hybrid DFT (HSE06) predicts that Y2Rh3Zn (R-3m) (remark: doubtful: it includes the strain energy of another functional's geometry) has an enthalpy of formation of -0.88 eV/atom.
RPA@r²SCAN predicts that HfNi3 (Pm-3m) has an enthalpy of formation of -0.48 eV/atom. Experimentally, HfNi3 (P63/mmc) has a formation enthalpy of -200 kJ/mol.
DFT-PBEsol gives Pd6In3Mg2Ga (Cmmm) an enthalpy of formation of -0.62 eV/atom.
r²SCAN+D3(BJ) gives InSb3STe5 (Pm) an enthalpy of formation of -0.23 eV/atom.
DFT (r2SCAN) predicts that InPdCu2Sn8 (I4/mmm) has an enthalpy of formation of 0.03 eV/atom.
hybrid DFT (HSE06) gives Tl2SCl4IBr (I4mm) an enthalpy of formation of -0.46 eV/atom.
DFT-PBEsol gives LiYPdPb (F-43m) an enthalpy of formation of -0.69 eV/atom.
r²SCAN+rVV10+SOC gives In2GaAlAs4 (I-42m) (remark: doubtful: it includes the strain energy of another functional's geometry) an enthalpy of formation of -0.42 eV/atom.
DFT (LDA) gives Sr2Pb (Fm-3m) an enthalpy of formation of -0.58 eV/atom.
DFT-PBEsol predicts that Ca2As2O7 (P-1) has an enthalpy of formation of -2.15 eV/atom.
DFT-PBEsol predicts that ringwoodite (Mg2SiO4) has an enthalpy of formation of -2.83 eV/atom. As measured, it has a formation enthalpy of -2127 kJ/mol, or -3.1492 eV/atom (ringwoodite, 298 K).
r²SCAN+D3(BJ) predicts that Hf2Se3S (P-3m1) has an enthalpy of formation of -1.63 eV/atom.
DFT (LDA) predicts that HgSn4S5 (R-3m) (remark: doubtful: it includes the strain energy of another functional's geometry) has an enthalpy of formation of -0.45 eV/atom.
hybrid DFT (HSE06) gives NbCr2C2N (Amm2) an enthalpy of formation of 0.06 eV/atom.
DFT (r2SCAN) predicts that ScNb2Al (P4/mmm) has an enthalpy of formation of -0.17 eV/atom.
TPSS gives Ir2As2TeSe (P21) (remark: doubtful: it includes the strain energy of another functional's geometry) an enthalpy of formation of -0.40 eV/atom.
PET-OMAD-S (machine-learned potential) predicts that GaBP2 (P3m1) has an enthalpy of formation of -0.16 eV/atom.
hybrid DFT (HSE06) gives TaAgGa2 (P4/mmm) an enthalpy of formation of -0.07 eV/atom.
SevenNet-0 (machine-learned potential) predicts that Hf2CB (P4/nmm) has an enthalpy of formation of -0.74 eV/atom.
DFT (LDA) gives VGa (Cmmm) an enthalpy of formation of -0.22 eV/atom.
MS-B86bl gives Ag2HgGeSe3Te (Cm) (remark: doubtful: it includes the strain energy of another functional's geometry) an enthalpy of formation of -0.14 eV/atom.
r²SCAN+rVV10 gives LaNiO3 (Imma) an enthalpy of formation of -2.53 eV/atom.
PET-MAD-S 1.6 (machine-learned potential) predicts that Ti4SiC3 (Pm-3m) has an enthalpy of formation of -0.56 eV/atom.
PET-MAD-S 1.6 (machine-learned potential) gives RbPBr6 (C2/m) (remark: doubtful: it relaxed to a cell whose proportions differ from the given one's by over 8%) an enthalpy of formation of -0.81 eV/atom.